Calculated properties

According to r2SCAN meta-GGA, Rh<sub>5</sub>IrPt<sub>6</sub> in Immm has an unscreened Drude plasma energy of 7.49 eV, a plasmonic figure of merit −ε′/ε″ at 633 nm of 1.1, an α<sub>s</sub> (opaque sample) of 17 %, a visible light transmittance of a 10 nm film of 13 %, a spectral extent of optical hyperbolicity of 0.00 eV and an average interband dielectric loss factor ε″ over the 800–2500 nm band of 59.
At the r2SCAN meta-GGA level, CuAu in Pmma shows an interband imaginary permittivity ε″ at 3 eV of 7.7 and an interband imaginary permittivity ε″ at 5 eV of 4.8.
At the r2SCAN meta-GGA level, YHfAl in P4/nmm (remark: metallic, and in good metals electrons carry most of the heat) shows an electronic thermal conductivity LσT at room temperature (Wiedemann–Franz) of 9.5 W/m·K, a B/G of 2.00, a compressional wave velocity of 4.24 km/s, a v<sub>t</sub> of 2.32 km/s, an average sound velocity of 2.59 km/s, a Debye temperature (Θ<sub>D</sub>) of 265 K and a lower limit of lattice thermal conductivity of 0.58 W/m·K.
According to r2SCAN meta-GGA, Y<sub>4</sub>ZrRh<sub>5</sub> in P4/mmm has an average Bader volume of Y of 14.5 Å³, an average Bader volume of Zr of 13.5 Å³ and an average Bader volume of Rh of 24.7 Å³.
At the r²SCAN+rVV10 level, SrGe<sub>2</sub>As<sub>2</sub> in P4<sub>2</sub>mc shows a pressure coefficient of the band gap dE_g/dP of -22.3 meV/GPa, a calculated band gap volume deformation potential of 1.19 eV, a calculated volume deformation potential of the minimum direct band gap of 3.34 eV and a bulk modulus (K) of 53.3 GPa.
According to r2SCAN meta-GGA, YFeSi<sub>3</sub> in I4mm has a real part of the relative permittivity at 633 nm of 4.0 and an imaginary part of the dielectric function at 633 nm of 29.
According to r2SCAN meta-GGA, ScNi<sub>4</sub>Au in F-43m (remark: metallic, and in good metals electrons carry most of the heat) has a B/G of 2.09, a compressional wave velocity of 5.35 km/s, a v<sub>t</sub> of 2.89 km/s, an average sound velocity of 3.23 km/s, a Debye temperature (Θ<sub>D</sub>) of 409 K and a lower limit of lattice thermal conductivity of 1.1 W/m·K.
At the r2SCAN meta-GGA level, Ca3Ag2Ga9 in Immm shows an Ag 4d electron count per atom (filled states) of 9.7, a band center ε_4d − E<sub>F</sub> of occupied Ag states of -5.58 eV, a Ga 4s electron count per atom (filled states) of 1.1, a band center ε_4s − E<sub>F</sub> of occupied Ga states of -6.76 eV, a Ga 4p electron count per atom (filled states) of 2.4 and a band center ε_4p − E<sub>F</sub> of occupied Ga states of -3.32 eV.
According to r2SCAN meta-GGA, CoS<sub>2</sub> in C2/m has an average volume per atom of 14.3 Å3/atom. In experiments on CoS2 (Pa-3), the volume is 14.16 Å³/atom (295 K, diffraction).
At the r²SCAN+rVV10 level, Rb<sub>2</sub>LiEuBr<sub>6</sub> in Fm-3m shows a formation energy from the elements of -1.89 eV per atom.
According to r2SCAN meta-GGA, V5Si3B in P63/mcm has a density of electronic states at ε<sub>F</sub> of 0.56 per eV per atom.
At the r²SCAN with spin–orbit coupling level, Ag<sub>2</sub>GeO<sub>3</sub> in P2<sub>1</sub>2<sub>1</sub>2<sub>1</sub> shows a r2SCAN gap with SOC of 0.42 eV. Experimentally, Ag2GeO3 (phase not stated) has a band gap of 1.8 eV.